At the PBE level, the (100) face of tetragonal Cu2ZnPbS4 (I-4) (thickness t = 5.5 Å) shows an E_vac − E_CBM of 4.32 eV.
At the PBE level, the (11-20) surface of CuInO2 (P3m1) (3.5 Å film) shows an E_vac − E_CBM of 4.17 eV.
According to PBE, the (010) face of monoclinic Cd4SeTe3 (Cm) (thickness t = 6.9 Å) has an E_vac − E_CBM of 3.86 eV.
At the PBE0@PBE level, the (100) face of orthorhombic hafnium germanate (HfGeO4) (Cmmm) (thickness t = 9.7 Å) shows an E_vac − E_CBM of 6.00 eV.
At the PBE level, the (11-20) face of trigonal zinc silicon nitride (ZnSiN2) (P3m1) (thickness t = 6.1 Å) shows an E_vac − E_CBM of 4.03 eV.
At the PBEsol level, a neutral Zr vacancy in a sheet of ZrS2 (36-atom cell) shows an E_vac − E_CBM of 5.31 eV.
At the PBEsol level, the (010) face of orthorhombic Si2As2O (Cmc2_1) (thickness t = 12.6 Å) shows an E_vac − E_CBM of 4.53 eV.
At the r2SCAN+D3(BJ) level, an ultrathin sheet of hexagonal SnSSe (P6_3mc) (1L) (remark: doubtful) shows an E_vac − E_CBM of 5.33 eV.
According to PBEsol, the (11-20) face of rhombohedral Al5P2As3 (R3m) (thickness t = 4.0 Å) has an E_vac − E_CBM of 3.83 eV.
According to r2SCAN+rVV10, a (001) slab of magnesium oxide (MgO) (t ≈ 8 Å, outermost Mg atoms replaced with Ni) has an E_vac − E_CBM of 3.67 eV.
At the PBE level, the (10-10) surface of MgCd2Se3 (P63mc) (7.5 Å film) shows an E_vac − E_CBM of 4.21 eV.
According to PBEsol, the (010) face of monoclinic AgAlSSe (Cc) (thickness t = 12.5 Å) has an E_vac − E_CBM of 4.19 eV.
At the r2SCAN+D4 level, the (10-10) face of wurtzite mercury sulfide (thickness t = 7.2 Å) shows an E_vac − E_CBM of 4.83 eV.
At the PBEsol level, the (001) face of monoclinic lead metagermanate (PbGeO3) (C2/m) (thickness t = 13.4 Å) shows an E_vac − E_CBM of 4.09 eV.
At the r²SCAN level, the (10-10) face of 4H-silicon carbide (10.7-Å-thick slab passivated with hydrogen) shows an E_vac − E_CBM of 2.24 eV.
According to PBE, the (11-20) face of rhombohedral MgPbSSe (R3m) (thickness t = 4.0 Å) has an E_vac − E_CBM of 2.85 eV.
At the HSE06@PBE level, a (11-20) slab of CdZnS2 (thickness ≈ 8 Å, indices referred to the ordered cell, O substituted for the outermost S) shows an E_vac − E_CBM of 3.80 eV.
At the PBE level, the (11-20) face of trigonal Na3Li3Sb2 (P3m1) (thickness t = 10.1 Å) shows an E_vac − E_CBM of 2.67 eV.
At the HSEsol level, an ultrathin sheet of orthorhombic ScHO2 (Cmc2_1) (1L) shows an E_vac − E_CBM of 0.94 eV.
According to PBE, the (11-20) face of hexagonal aluminum monoxycarbide (Al2CO) (P-6m2) (thickness t = 10.4 Å) has an E_vac − E_CBM of 2.91 eV.
At the HSEsol level, the (11-20) surface of CuPt-ordered Ga2PAs (R3m) (3.9 Å film) shows an E_vac − E_CBM of 3.51 eV.
According to LDA, the (11-20) face of rhombohedral BeSnAs2 (R3m) (thickness t = 4.0 Å) has an E_vac − E_CBM of 4.66 eV.
At the optB88-vdW level, a neutral Te-on-Se antisite (site 1 of 3) in a sheet of InSb3Se3Te3 (20-atom cell) (remark: doubtful) shows an E_vac − E_CBM of 5.00 eV.
At the PBE+D3(BJ) level, the (001) face of clinoenstatite-type magnesium metagermanate (thickness t = 7.7 Å) (remark: doubtful: the cells may differ in a second way, such as a distortion that only some of them made, so their differences needn't come from the stated change) shows an E_vac − E_CBM of 4.54 eV.
According to PBEsol, the (11-20) surface of MgCd3Se2Te2 (P3m1) (4.5 Å film) has an E_vac − E_CBM of 3.31 eV.
According to r²SCAN, the (100) surface of HfO2 (P42/nmc) (7.1 Å film) has an E_vac − E_CBM of 1.78 eV. When HfO2 (phase not stated) is measured, the electron affinity is 2.5 eV.
At the rev-vdW-DF2 level, an ultrathin sheet of 3R-molybdenum disulfide (R3m) (thickness of 3 layers) (remark: doubtful) shows an E_vac − E_CBM of 4.58 eV. Experimentally, MoS2 (P63/mmc) has an electron affinity of 4 eV.
At the PBEsol+D3(BJ) level, an ultrathin sheet of monoclinic CuGaBr4 (P2/m) (thickness of 3 layers) shows an E_vac − E_CBM of 4.70 eV.
According to HSEsol, a sheet of In2SeS (remark: doubtful) has an E_vac − E_CBM of 4.52 eV.
At the HSEsol level, a sheet of GeBi2Te4 (R-3m) (2 layers) shows an E_vac − E_CBM of 4.41 eV.
According to HSE06@PBE, the (110) face of orthorhombic lithium metasilicate (Li2SiO3) (Cmc2_1) (thickness t = 9.3 Å) has an E_vac − E_CBM of 1.20 eV.
According to SCAN, the (110) face of rock-salt tin selenide (Fm-3m) (thickness t = 8.4 Å) has an E_vac − E_CBM of 3.75 eV. In the lab, SnSe (orthorhombic (GeS-type, Pnma)) shows an electron affinity of 4.03 eV ((100) face, photoemission plus optical absorption).